DFT results

formula  space group  system  functional  remark  result  measured
Sr2NiSi3  No. 189  -  SevenNet-l3i5 (machine-learned potential)  -  formation energy -0.47 eV/atom  -
Rb2CuAuCl6(100) surface  No. 139  7.0 Å thick layer  DFT-LDA  -  calculated lowest direct band-gap energy E_dir 1.251 eV  -
K4Pt2Te3Se  No. 8  -  r²SCAN  -  formation energy -0.98 eV/atom  -
sodalite-type Ca4Al6O13  -  H_{O} (3-fold site), site fraction 1/26  r²SCAN  -  calculated max. energy gap near E_F 4.415 eV; calculated HOMO-LUMO gap 0.000 eV  -
MgPtO3  R3c  -  MN15-L  -  onset of the high-absorption region (α ≥ 10/μm) 2.376 eV; R(589 nm) 29.91 %; n at 589 nm 3.411; extinction coefficient at 589 nm 0.096; n at 193 nm 1.207; extinction coefficient at 193 nm 1.444  -
TaMoRuRh5  Amm2  -  MACE-MPA-0 (machine-learned potential)  -  bulk modulus K 301 GPa  -
Ti3VGe4Si4  C2  neutral H interstitial, 36-atom cell, from the pure elements  GGA-PBEsol  -  defect formation energy 0.42 eV  -
GeSi11  No. 157  v_{Si}[0] (site 5 of 5), supercell size: 36 atoms, chemical potential limit: Si-rich  LAK  doubtful: it includes the strain energy of another functional's geometry  defect formation energy 4.03 eV  -
Mg3RhAg2  -  (101) slab, around 9 Å in thickness, indices relative to the ordered structure's axes  HSE  -  calculated band gap 0.00 eV  -
FeCo2Ni  P4mm  (110) surface, 5.2 Å film  BEEF-vdW  doubtful: it includes the strain energy of another functional's geometry  surface energy 2.39 J/m2  -
BiGaTeO6  No. 149  Al_{Ga}, site fraction 1/6  PET-MAD-S 1.6 (machine-learned potential)  -  substitution energy E_sub -3.05 eV  -
Mg3Y2Si3N8  No. 6  v_{Mg}[0] (site 2 of 2), supercell size: 32 atoms, reference: pure elements  MS-B86bl  doubtful: it includes the strain energy of another functional's geometry  defect formation energy 4.61 eV  -
Zr4Ru(100) surface  No. 87  11.7 Å thick layer  r2SCAN+SOC  -  density of electronic states g(E) within roughly 0.2 eV on either side of the Fermi level 1.095 states/eV per atom  -
RuCuAl3  I4mm  (110) surface, 4.4 Å film  GGA-PBEsol  -  surface energy 1.51 J/m2  -
SrVO2H  No. 123  -  GGA-PBEsol  -  density of electronic states g(E) within roughly 0.4 eV on either side of the Fermi level 0.474 states/eV per atom; spin polarization near the Fermi level 24.87 %; maximum site-projected spin moment 0.936 Bohr magnetons  ordered moment 1.56 μB (for V)
Ag2Cu5  R-3m  (11-20) surface, 4.0 Å film  MACE-MPA-0 (machine-learned potential)  -  surface energy 1.13 J/m2  -
CrPt5P  P4/mmm  Co substituting for Cr, 1 in 4  r2SCAN+rVV10  -  density of electronic states g(E) within roughly 0.4 eV on either side of the Fermi level 0.577 states/eV per atom; spin polarization near the Fermi level 50.77 %; total spin magnetic moment of the cell 13.13 Bohr magnetons; maximum site-projected spin moment 3.399 Bohr magnetons  -
BaSr3Sb4H4  No. 1  -  PET-OMat-S (machine-learned potential)  -  formation energy -0.61 eV/atom  -
InAl2BP4  No. 160  v_{B}[0], supercell size: 32 atoms, reference: pure elements  GGA-PBEsol  doubtful  defect formation energy 1.00 eV  -
Hf2CuGe  No. 11  -  HSEsol  -  density of electronic states g(E) within roughly 0.2 eV on either side of the Fermi level 0.580 states/eV per atom  -
SrGeP2  No. 122  -  r²SCAN  -  calculated max. energy gap near E_F 0.965 eV; calculated HOMO-LUMO gap 0.965 eV  -
MnO  No. 166  Fe_{Mn}, doped at 1 in 14, biaxially strained by -3.6% in the (0001) plane  GGA-PBEsol  -  substitution energy E_sub 0.87 eV  -
Ca4PdPt3In2  No. 1  -  r²SCAN  -  density of electronic states g(E) within roughly 0.4 eV on either side of the Fermi level 0.358 states/eV per atom; VRH shear modulus G 30.48 GPa; Hill Young's modulus E_H 80.36 GPa; energy relative to the composition-weighted average of Ca2Pt2In and Ca2Pd2In in their C2/c forms -2.010 meV/atom; ν (Hill average) 0.318; polycrystalline longitudinal sound velocity 3.800 km s⁻¹  -
Li3TaO4(010) surface  No. 12  6.1 Å thick layer  HISS+SOC  -  valence band maximum below the vacuum level 8.53 eV  -
L10 NiFe  -  Pb_{Ni}, site fraction 1/16  GGA-PBEsol  -  density of electronic states g(E) within roughly 0.4 eV on either side of the Fermi level 0.832 states/eV per atom; spin polarization near the Fermi level -32.42 %; maximum site-projected spin moment 2.571 Bohr magnetons  -
ordered Sr0.5Ca0.5O  No. 123  P_{O} (next to 2 Ca and 4 Sr), site fraction 1/16  r²SCAN  -  total spin magnetic moment of the cell 1 Bohr magnetons  -
NbMnPd14  No. 123  -  GGA-PBEsol  -  density of electronic states g(E) within roughly 0.4 eV on either side of the Fermi level 1.045 states/eV per atom; spin polarization near the Fermi level 0.75 %; maximum site-projected spin moment 3.850 Bohr magnetons  -
Ca3Pt6PdB2  No. 12  Au_{Pt}, site fraction 1/18  GGA-PBEsol  -  substitution energy E_sub 0.83 eV  -
PtGaAl4(110) surface  No. 141  4.2 Å thick layer  r²SCAN  -  calculated band gap 0.00 eV  -
Y2ZnGe  C2/m  -  PET-OMat-S (machine-learned potential)  -  mean atomic volume 22.5 Å³ per atom  -
Co3Ag(11-20) surface  No. 187  7.7 Å thick layer  HSE  -  net spin moment 1.51 μB per atom  -
Pt7Cu  No. 225  Co_{Cu}, site fraction 1/4  r²SCAN  doubtful: it includes the strain energy of another functional's geometry  substitution energy E_sub -0.08 eV  -